First-principles data

Within GFN1-xTB (tight binding), BiSe (Fm-3m) (at 3 GPa) is found to have a volume of 25 Å³/atom. Experiment gives BiSe (Fm-3m) at ambient pressure a volume of 26.87 Å³/atom (diffraction).
hexagonal Si3Sb4 (P6_3/m) (-3% uniaxial strain along [1-100]) was studied in PET-OMAD-S (machine-learned potential), where its volume equals 31 Å³/atom.
Within rVV10, a free-standing 2D crystal of HfZrSe4 (+2% uniaxial strain along a shortest lattice vector) is found to have an electron affinity χ of 5.1 eV.
cubic perovskite barium metastannate (started as R3m) was studied in rigid-ion Morse (force field), where its energy difference ΔE with respect to the Pm-3m phase equals 0.00 meV atom⁻¹.
Within DFT (PBEsol), orthorhombic TaCoAl2 (Fmmm) (-0.8% uniaxial strain along [010]) is found to have a density of electronic states g(E) within roughly 0.4 eV on either side of the Fermi level of 0.934 states/eV per atom, a largest local spin magnetic moment μ_spin of 0.968 μ_B, an E_strain of 0.650 meV atom⁻¹ and a uniaxial stress (tension positive) of -1.893 GPa.
Within DFT (PBEsol), orthorhombic Hf3Zn (Pmm2) (on the lattice of Ti3Zn) is found to have a ⟨d_NN⟩ of 2.768 angstrom and a mean bond length between the Hf site and its 12 nearest neighbours of 2.819 angstrom.
monoclinic MgSn3O4 (Cm) (+2.4% uniaxial strain along [001]) was studied in r2SCAN+rVV10, where its frequency of the lowest Γ-point optical mode (negative values denote imaginary frequencies) equals 24.03 1/cm.
Within DFT (PBEsol), ZnN2H4Se (P21) is found to have a K_0 of 23 GPa.
Within PET-OMat-S (machine-learned potential), Ge2SbInTe5 (P3m1) (remark: doubtful: it includes the strain energy of another functional's geometry) is found to have a ΔH_f of -0.1 eV atom⁻¹.
orthorhombic Ge (germanium) (Cmcm) was studied in DFT (PBE), where its ρ_calc equals 4.683 g cm⁻³, its ⟨d_NN⟩ equals 2.480 angstrom, its lattice parameter a equals 4.074 angstrom, its unit-cell edge length b equals 11.31 angstrom, its unit-cell edge length c equals 13.42 angstrom and its mean bond length between the Ge site and its 4 nearest neighbours equals 2.498 angstrom. Measurements on Ge (diamond, Fd-3m) find a density of 5.3267 g/cm³ (300 K).
Within PBE0@PBE, rhombohedral Mg2SnSiO6 (R3) is found to have a computed smallest direct gap of 5.879 eV.
trigonal Si6GeSn5 (P3m1) (-3% biaxial strain in the (0001) plane) was studied in MS2, where its volume equals 25 Å³/atom.